ordered Hf0.75Ti0.25O2 in P-1, no. 2
functional: DFT (r2SCAN)
α_V/3 at 300 K: 8.8 ppm/°C
average Gruneisen parameter at 300 K: 1.65
thermal pressure coefficient γ_V at 300 K: 4.6 MPa/K
relative volume increase due to zero-point motion: 0.67 % of volume
average atomic volume at 300 K: 11.26 Å^3/atom
crystal density (300 K): 8.74 g/cm3

BaNiO2 in Cmcm, no. 63
functional: r2SCAN+U
α_V/3 at 300 K: 15.1 ppm/°C
average Gruneisen parameter at 300 K: 1.72
thermal pressure coefficient γ_V at 300 K: 3.7 MPa/K
relative volume increase due to zero-point motion: 0.64 % of volume
average atomic volume at 300 K: 15.96 Å^3/atom
crystal density (300 K): 5.93 g/cm3
experiment: volume = 15.58 Å³/atom (diffraction)

Mn2RuSi in F-43m, no. 216
functional: DFT (r2SCAN)
α_V/3 at 300 K: 13.6 ppm/°C
mean coefficient of linear thermal expansion from 300 to 1000 K: 14.4 ppm/°C
coefficient of thermal expansion at 300 K in the full quasiharmonic approximation: 14.4 ppm/°C
average Gruneisen parameter at 300 K: 1.96
thermal pressure coefficient γ_V at 300 K: 5.9 MPa/K
relative volume increase due to zero-point motion: 0.63 % of volume

Ti2Rh6B in Fm-3m, no. 225
functional: DFT (r2SCAN)
α_V/3 at 300 K: 8.3 ppm/°C
mean coefficient of linear thermal expansion from 300 to 1000 K: 9.0 ppm/°C
coefficient of thermal expansion at 300 K in the full quasiharmonic approximation: 8.8 ppm/°C
electronic contribution to the thermal expansion coefficient: 0.1 ppm/°C
average Gruneisen parameter at 300 K: 2.20
thermal pressure coefficient γ_V at 300 K: 6.1 MPa/K